We ran r2SCANh on LuScHfO5 (space group Cmc2_1, #36) and found that its calculated widest band gap in the vicinity of the Fermi level is 6.081 eV and its calculated E_LUMO − E_HOMO is 6.081 eV.
We ran DFT (PBEsol) on AlGaSeSTe (space group Cc, #9) and found that its electron band mass is 0.36 m_0.
We ran HSE06 hybrid DFT on a neutral Pb-on-Ba antisite defect (Pb_Ba) (site 1 of 2) in Ba3Ti2PbO9 (space group Amm2, #38) (30-atom cell) and found that its calculated widest band gap in the vicinity of the Fermi level is 1.948 eV and its calculated E_LUMO − E_HOMO is 1.948 eV.
We ran OFR2 on Bi3S4 (space group R-3m, #166) and found that its N(E) within ~0.2 eV of E_F is 0.339 states/eV per atom.
We ran HSE06 hybrid DFT on the (10-10) surface of Y3Sb2S (space group P-3m1) (10.8 Å film) (remark: doubtful: it includes the strain energy of another functional's geometry) and found that its surface energy is 1.41 J m⁻².
We ran HSE06 hybrid DFT on Cs6Cd6SCl11Br6 (space group C2/m) and found that its calculated widest band gap in the vicinity of the Fermi level is 1.940 eV, its calculated E_LUMO − E_HOMO is 1.940 eV and its largest local magnetic moment (spin contribution) is 0.716 Bohr magnetons.
As measured, undoped Cu3AsS4 (Pmn21) has a band gap of 1.24 eV. When Cu-site Pb (Pb_Cu) (site 1 of 2) in enargite Cu3AsS4 (1 in 12) is calculated with BEEF-vdW, the calculated widest band gap in the vicinity of the Fermi level is 0.634 eV and the calculated E_LUMO − E_HOMO is 0.000 eV.
We ran MACE-MPA-0 (machine-learned potential) on Ga-site Zn (Zn_Ga) (site 4 of 4) in Ga4Al3N7 (space group Cm, #8) (1 in 8) and found that its energy of substitution is 1.57 eV.
We ran HSE06 hybrid DFT on a neutral Ni-on-Si antisite defect (Ni_Si) (9-fold site) in Hf2ZrNi4Si4 (space group C2/m, #12) (33-atom cell, from the pure elements) (remark: doubtful: it includes the strain energy of another functional's geometry) and found that its formation enthalpy is 2.09 eV.
We ran HSE06 hybrid DFT on the CuGeAsS (11-20) surface (space group R3m, #160) (3.8 Å film) and found that its E_vac − E_CBM is 3.97 eV.
When a neutral Si vacancy (V_Si) (12-fold site) in Mn6B2Si (space group Immm, #71) (36-atom cell, from the pure elements) is calculated with HSE06 hybrid DFT (remark: doubtful: it includes the strain energy of another functional's geometry), the formation enthalpy is -17.46 eV.
We ran SevenNet-l3i5 (machine-learned potential) on Te-site Bi (Bi_Te) (site 1 of 2) in ordered ZnS0.375Se0.375Te0.25 (space group P3m1, #156) (1 in 6) and found that its energy of substitution is 1.62 eV.
We ran HISS on a neutral Sc-on-In antisite defect (Sc_In) in ScCo2In (space group P4/mmm, #123) (32-atom cell) and found that its N(E) within ~0.4 eV of E_F is 0.212 states/eV per atom.
We ran DFT (PBEsol) on a neutral Zn vacancy (V_Zn) in Mg4LaZn (space group Pmma, #51) (24-atom cell) and found that its N(E) within ~0.4 eV of E_F is 0.641 states/eV per atom.
When a sheet of TaNi2Te3 is calculated with v2-sregTM, the electron work function is 4.65 eV.
When Sr2YSbO6 (space group R-3, #148) is calculated with SevenNet-l3i5+D3(BJ) (machine-learned potential), the volume per atom is 14.3 Å3/atom.
When the BaMg2Ag2Ga2 (10-11) surface (space group R-3m, #166) (11.6 Å film) is calculated with HISS, the calculated electronic band gap is 0.00 eV.
We ran r2SCAN meta-GGA on KLi2F3 (space group I4/mmm) and found that its unit-cell parameter a is 3.760 Å and its lattice constant c is 9.639 Å.
When a neutral S-on-Al antisite defect (S_Al) in AlSnS2 (space group R-3m, #166) (28-atom cell, from the pure elements) is calculated with PET-OMAD-S (machine-learned potential), the formation enthalpy is 3.83 eV.
When the Ag4Cu (100) surface (space group C2/m, #12) (9.4 Å film) is calculated with r2SCAN meta-GGA, the mean NN distance is 2.691 Å, the slab thickness d between the centres of the outermost atoms is 8.538 Å and the smallest interatomic separation is 2.474 Å.
When the FeAs4 (001) surface (space group C2/m, #12) (9.3 Å film) is calculated with PBEsol+DMFT, the largest paramagnetic-state d-shell local moment at long times is 0.260 Bohr magnetons, the largest unscreened (instantaneous) d-shell local moment is 1.673 Bohr magnetons and the mass enhancement m*/m is 1.235.
We ran BEEF-vdW on In substituting for Ga in Mg2Zn3Ga4 (space group Fmmm) (1 in 16) and found that its N(E) within ~0.4 eV of E_F is 0.342 states/eV per atom.
We ran DFT-LDA on a neutral Ge vacancy (V_Ge) in ordered Sn0.125Ge0.125Si0.75 (space group Amm2, #38) (64-atom cell, from the pure elements) (remark: doubtful: it includes the strain energy of another functional's geometry) and found that its formation enthalpy is 3.54 eV.
When the Ca4YIn5 (110) surface (space group P4/mmm, #123) (10.7 Å film) is calculated with DFT-LDA, the electron work function is 3.54 eV.